1. hexagonal CaCuSi (P$\bar{6}$2m, No. 189): DFT-PBEsol (remark: without LO-TO splitting) highest phonon wavenumber at q = 0 (without LO–TO splitting) 350 cm^-1
2. tetragonal HfZrGe$_2$O$_8$ (P$\bar{4}$m2, No. 115): MACE-MPA-0 (machine-learned potential) (remark: without LO-TO splitting) highest phonon wavenumber at q = 0 (without LO–TO splitting) 700 cm^-1
3. tetragonal Li$_4$SrS$_2$Br$_2$ (P4/mmm, No. 123): DFT-PBE (remark: without LO-TO splitting) highest phonon wavenumber at q = 0 (without LO–TO splitting) 456 cm^-1
4. monoclinic Hg$_5$S$_4$Se (Cm, No. 8): PET-OMat-S (machine-learned potential) (remark: without LO-TO splitting) highest phonon wavenumber at q = 0 (without LO–TO splitting) 260 cm^-1
5. Hg2Pb2SSeTe2 (Pmm2): SevenNet-0 (machine-learned potential) (remark: without LO-TO splitting) highest phonon wavenumber at q = 0 (without LO–TO splitting) 188 cm^-1
6. trigonal Hg$_3$S$_2$Te (P3m1, No. 156), lattice parameters set to Cd$_3$S$_2$Te values: PET-OMAD-S (machine-learned potential) (remark: without LO-TO splitting) highest phonon wavenumber at q = 0 (without LO–TO splitting) 280 cm^-1
7. orthorhombic HfSiO$_4$ (Cmmm, No. 65), [010]–[100] shear strain: +4.5%: DFT-PBEsol (remark: without LO-TO splitting) highest phonon wavenumber at q = 0 (without LO–TO splitting) 850 cm^-1; vs experimental value: unstrained HfSiO4 (I41/amd): highest zone-centre phonon = 1018 cm⁻¹ (Raman spectroscopy)
8. hexagonal GaAlN$_2$ (P$\bar{6}$m2, No. 187): PET-OMat-S (machine-learned potential) (remark: without LO-TO splitting) highest phonon wavenumber at q = 0 (without LO–TO splitting) 656 cm^-1
9. rhombohedral Al$_2$O$_3$ (R3m, No. 160): DFT-PBEsol (remark: without LO-TO splitting) highest phonon wavenumber at q = 0 (without LO–TO splitting) 848 cm^-1; vs experimental value: Al2O3 (corundum, R-3c): highest zone-centre phonon = 751 cm⁻¹ (ceramic, Raman backscattering)
10. rock-salt LaTe: AM05 (remark: without LO-TO splitting) highest phonon wavenumber at q = 0 (without LO–TO splitting) 154 cm^-1
11. orthorhombic BaTiO$_3$ (Amm2, No. 38), +1.5% uniaxial deformation along [010]: PET-OMat-S (machine-learned potential) (remark: without LO-TO splitting) highest phonon wavenumber at q = 0 (without LO–TO splitting) 568 cm^-1; vs experimental value: unstrained BaTiO3 (Amm2): highest zone-centre phonon = 532 cm⁻¹ (Raman scattering)
12. hexagonal GeSSe (P6$_3$mc, No. 186): PBE+D3(BJ) (remark: without LO-TO splitting) highest phonon wavenumber at q = 0 (without LO–TO splitting) 354 cm^-1
13. trigonal GaAl$_2$SbAs$_2$ (P3m1, No. 156): PET-MAD-S 1.6 (machine-learned potential) (remark: without LO-TO splitting) highest phonon wavenumber at q = 0 (without LO–TO splitting) 368 cm^-1
14. tetragonal Hf$_2$Ag (I4/mmm, No. 139), at 1.5 GPa: MACE-MPA-0 (machine-learned potential) (remark: without LO-TO splitting) highest phonon wavenumber at q = 0 (without LO–TO splitting) 151 cm^-1
15. CsCl-type AgLa (Pm$\bar{3}$m, No. 221): DFT-PBEsol (remark: without LO-TO splitting) highest phonon wavenumber at q = 0 (without LO–TO splitting) 103 cm^-1
16. alpha′-FeCo: DFT-PBEsol (remark: without LO-TO splitting) highest phonon wavenumber at q = 0 (without LO–TO splitting) 258 cm^-1
17. trigonal Ge$_3$Sb$_4$ (P31c, No. 159): DFT-PBEsol (remark: without LO-TO splitting) highest phonon wavenumber at q = 0 (without LO–TO splitting) 208 cm^-1
18. tetragonal PbTiO$_3$: DFT-PBEsol (remark: without LO-TO splitting) highest phonon wavenumber at q = 0 (without LO–TO splitting) 660 cm^-1; vs experimental value: highest zone-centre phonon = 794 cm⁻¹ (tetragonal, single crystal, A1(LO3) mode, Raman)
19. tetragonal Mg$_2$HgSn$_2$S$_5$ (I4/mmm, No. 139): SevenNet-0 (machine-learned potential) (remark: without LO-TO splitting) highest phonon wavenumber at q = 0 (without LO–TO splitting) 302 cm^-1
20. rock-salt InN (Fm$\bar{3}$m, No. 225), -0.75% (001) biaxial strain: DFT-PBEsol (remark: without LO-TO splitting) highest phonon wavenumber at q = 0 (without LO–TO splitting) 303 cm^-1; vs experimental value: InN (F-43m): highest zone-centre phonon = 457 cm⁻¹ (film, Raman scattering)
21. rhombohedral TiWCN (R3m, No. 160): PW91 (remark: without LO-TO splitting) highest phonon wavenumber at q = 0 (without LO–TO splitting) 692 cm^-1
22. orthorhombic NbW (Cmmm, No. 65): DFT-PBEsol (remark: without LO-TO splitting) highest phonon wavenumber at q = 0 (without LO–TO splitting) 236 cm^-1
23. monoclinic Sn$_2$GeSi$_3$N$_8$ (Pm, No. 6): PET-OMAD-S (machine-learned potential) (remark: without LO-TO splitting) highest phonon wavenumber at q = 0 (without LO–TO splitting) 985 cm^-1
24. perite (PbBiO$_2$Cl): DFT (LDA) (remark: without LO-TO splitting) highest phonon wavenumber at q = 0 (without LO–TO splitting) 537 cm^-1